Calculated properties

Ca2SiSe4 (space group Pnma)
functional: an estimate of Ce³⁺'s light (r2SCAN+U ΔSCF and a learned potential's force constants)
estimated Ce³⁺ Stokes shift: 0.32 eV
predicted full width at half maximum of each of the two Ce³⁺ emission sub-bands at 300 K: 218 meV

AlGePt₃Si (space group P2₁/c)
functional: r2SCAN
B0: 173 GPa

CsKAu2 (space group Pmmn)
functional: HSE06
computed band gap: 0.21 eV

Ca₂O₄Zr (space group Pbam)
functional: an estimate of Ce³⁺'s light (PBEsol ΔSCF and a learned potential's force constants, scaled to measurement)
estimated photon energy of 5d → 4f emission from trivalent cerium: 2.51 eV

Ba₂CdO₆Se (space group Fm3̄m)
functional: r2SCAN
mean atomic volume: 13.7 Å³/atom

TiMoC (space group P4/nmm)
functional: r2SCAN
B0: 243 GPa

CuS₂Zn (space group I4̄2d)
functional: r2SCAN
shear modulus: 21 GPa
tensile modulus: 57 GPa

La₄Nd₂O₉ (space group C2/m)
functional: r2SCAN
shear modulus: 45 GPa
tensile modulus: 119 GPa

Ti47NiGe48 (space group Pm)
functional: r2SCAN
heat of formation: -0.60 eV/atom

HfMg₂O₆Ti (space group R3), neutral O vacancy defect, in the oxygen-rich limit
functional: r2SCAN+U
formation energy E_f: 6.59 eV

B₂C₂Sr (space group P4/mbm)
functional: r2SCAN
mean atomic volume: 11.9 Å³/atom

IrSiTe(111) slab (space group C2/c)
functional: r2SCAN+rVV10
surface formation energy: 1.33 J/m2

AlAs₂KLiRb(001) slab (space group C2/m)
functional: r2SCAN+rVV10
semilocal electron affinity χ = E_vac − EC: -0.39 eV
E_vac − E_VBM (semilocal DFT): 1.82 eV

AsHf₂SbSi₂ (space group Pmma)
functional: r2SCAN
shear modulus: 91 GPa
tensile modulus: 218 GPa

chalcopyrite AgGaTe₂
functional: r2SCAN+rVV10
theoretical density: 5.94 g/cm3
energy above the convex hull of competing phases: -27 meV per atom
energy of cohesion: 3.09 eV/atom
experimental value: density 5.96 g/cm³ (chalcopyrite), cohesive energy 2.81 eV per atom (mass spectrometry)

Al₂IrLi (space group Fm3̄m)
functional: r2SCAN
heat of formation: -0.78 eV/atom

Li5AlHF7 (space group P213)
functional: r2SCAN
shear modulus: 31 GPa
tensile modulus: 78 GPa

Mg₃Ni₅Pt(101̄0) slab (space group P6₃22)
functional: r2SCAN
workfunction: 4.04 eV

RuTa₃ (space group Fm3̄m)
functional: r2SCAN
theoretical density: 16.09 g/cm3
energy above the convex hull of competing phases: 75 meV per atom
energy of cohesion: 7.78 eV/atom
Fermi-level density of states: 0.51 per eV per atom

chalcopyrite GaInSb₂
functional: HSE06
computed band gap: 0.57 eV
experimental value: Ga0.5In0.5Sb (alloy, F-43m): band gap 0.34 eV

Ac₅OsS₄ (space group I4/m)
functional: r2SCAN
heat of formation: -1.81 eV/atom

Li4Ba3Cu2Ge2SiS12 (space group C2), P on S's site
functional: r2SCAN
acceptor emission bandwidth at RT: 0.33 eV

kyawthuite (BiSbO4) (space group C2/c)
functional: HSE06
heat of formation: -1.34 eV/atom

Ac3BeN3 (space group P4/mmm), (001) surface
functional: r2SCAN
surface formation energy: 0.72 J/m2